When V7Ru (space group Im-3m) is calculated with r²SCAN, the density of states within about 0.2 eV of the Fermi energy is 1.365 states/eV per atom.

We ran r²SCAN on TaMoCo4Al2 (space group P4/mmm) and found that its density of states within about 0.2 eV of the Fermi energy is 0.297 states/eV per atom, its electron spin polarization in an energy window around E_F is 93.57 % and its largest on-site spin moment is 1.245 Bohr magnetons.

We ran GGA-PBEsol on AlB2-type chromium diboride (space group P6/mmm) and found that its density of states within about 0.2 eV of the Fermi energy is 0.866 states/eV per atom, its average Fermi velocity is 2.629 10⁵ m/s, its electron spin polarization in an energy window around E_F is 58.18 %, its arithmetic mean of the Voigt and Reuss shear moduli is 141.0 GPa, its Hill Young's modulus E_H is 357.3 GPa and its elastic stiffness coefficient c11 is 596.4 GPa. Measurements on it find a shear modulus of 175 GPa (single crystal, 300 K, rectangular parallelepiped resonance), a Young's modulus of 422.5 GPa (single crystal, 300 K, rectangular parallelepiped resonance) and a C11 of 583.7 GPa (single crystal, 300 K, rectangular parallelepiped resonance).

When Ti3MoZn2 (space group Cmmm) is calculated with GGA-PBEsol, the density of states within about 0.2 eV of the Fermi energy is 0.914 states/eV per atom, the arithmetic mean of the Voigt and Reuss shear moduli is 45.46 GPa, the Hill Young's modulus E_H is 123.0 GPa, the ν_VRH is 0.352, the longitudinal wave velocity of the polycrystalline aggregate is 5.420 km/s and the transverse acoustic velocity v_T in polycrystalline form is 2.588 km/s.

We ran HISS on TiW4 (space group I4/m) and found that its density of states within about 0.2 eV of the Fermi energy is 0.453 states/eV per atom.

We ran HSE on Mn3Fe2Pd (space group P3m1) (remark: not the ground state) and found that its density of states within about 0.2 eV of the Fermi energy is 0.383 states/eV per atom, its electron spin polarization in an energy window around E_F is -36.61 % and its largest on-site spin moment is 4.278 Bohr magnetons.

We ran r²SCAN on Ni2In (space group Cmcm) and found that its density of states within about 0.2 eV of the Fermi energy is 0.688 states/eV per atom and its relative energy E_rel (reference: P63/mmc structure) is -19.30 meV atom⁻¹.

We ran EV93 on Hg5S2SeTe2 (space group C2/m) (on the lattice of Sn5S2SeTe2) and found that its density of states within about 0.2 eV of the Fermi energy is 0.295 states/eV per atom.

We ran PBEsol+SOC on UAgP2 (space group I4/mmm) (remark: doubtful) and found that its density of states within about 0.2 eV of the Fermi energy is 1.526 states/eV per atom, its largest on-site spin moment is 0.679 Bohr magnetons and its highest atom-resolved orbital moment m_L in absolute value is 0.861 Bohr magnetons.

When Pt5CdSi (space group P4/mmm) is calculated with r²SCAN+SOC, the density of states within about 0.2 eV of the Fermi energy is 0.570 states/eV per atom.

When Ti3VTe6 (space group R-3) is calculated with v2-sregTM, the density of states within about 0.2 eV of the Fermi energy is 0.582 states/eV per atom, the electron spin polarization in an energy window around E_F is 24.61 % and the largest on-site spin moment is 2.173 Bohr magnetons.

When ditungsten boride (space group I4/mcm) (-0.75% [001] uniaxial strain) is calculated with HSE, the density of states within about 0.2 eV of the Fermi energy is 0.431 states/eV per atom, the strain energy E_s is 0.957 meV atom⁻¹ and the uniaxial stress σ (positive in tension) is -3.546 GPa.

When B2Al3NP4 (space group R3m) is calculated with GGA-PBEsol, the density of states within about 0.2 eV of the Fermi energy is 0.086 states/eV per atom.

We ran PBEsol+SOC on UFe3B2 (space group P6/mmm) (+1.5% (0001) biaxial strain) and found that its density of states within about 0.2 eV of the Fermi energy is 0.696 states/eV per atom, its strain energy E_s is 7.221 meV atom⁻¹ and its average in-plane normal stress (+ tensile, − compressive) is 7.511 GPa.

We ran r²SCAN on Fe2Co4Si3Ge (space group Pmm2) (+2% uniaxial strain along [001]) and found that its density of states within about 0.2 eV of the Fermi energy is 0.594 states/eV per atom, its electron spin polarization in an energy window around E_F is -27.10 % and its largest on-site spin moment is 2.573 Bohr magnetons.

We ran r²SCAN+rVV10 on TiPt2S2Se4 (space group P3m1) (at 0.5 GPa) and found that its density of states within about 0.2 eV of the Fermi energy is 0.219 states/eV per atom, its arithmetic mean of the Voigt and Reuss shear moduli is 29.58 GPa, its Hill Young's modulus E_H is 73.63 GPa, its elastic stiffness coefficient c11 is 160.5 GPa, its elastic stiffness coefficient c12 is 51.22 GPa and its elastic stiffness coefficient c13 is 26.47 GPa.

When BC2V6 (space group R-3) (+1% biaxial strain in the (0001) plane) is calculated with r²SCAN, the density of states within about 0.2 eV of the Fermi energy is 0.743 states/eV per atom, the strain energy E_s is 3.522 meV atom⁻¹ and the average in-plane normal stress (+ tensile, − compressive) is 5.088 GPa.

We ran MS-PBEl on CdAg4As2 (space group R-3m) (fixed MgAg4As2 cell) and found that its density of states within about 0.2 eV of the Fermi energy is 0.213 states/eV per atom.

We ran OFR2 on CsNdO2 (space group R-3m) and found that its density of states within about 0.2 eV of the Fermi energy is 0.793 states/eV per atom, its average Fermi velocity is 1.116 10⁵ m/s, its electron spin polarization in an energy window around E_F is 100 % and its largest on-site spin moment is 2.355 Bohr magnetons.

We ran WC on La2AgAuSn4 (space group Amm2) (fixed La2AgAuGa4 cell) and found that its density of states within about 0.2 eV of the Fermi energy is 0.439 states/eV per atom.

When Zr4Nb4Mo (space group I4/mmm) is calculated with r²SCAN, the density of states within about 0.2 eV of the Fermi energy is 1.414 states/eV per atom.

We ran GGA-PBEsol on Hf6InGaN (space group F-43m) and found that its density of states within about 0.2 eV of the Fermi energy is 0.881 states/eV per atom.

When W2Ir3Pt3 (space group P-6m2) (fixed W2Ir3Co3 cell) is calculated with r²SCAN, the density of states within about 0.2 eV of the Fermi energy is 0.707 states/eV per atom.

We ran GGA-PBEsol on RuNi2AgCu4 (space group R-3m) and found that its density of states within about 0.2 eV of the Fermi energy is 0.973 states/eV per atom, its electron spin polarization in an energy window around E_F is -19.29 % and its largest on-site spin moment is 0.734 Bohr magnetons.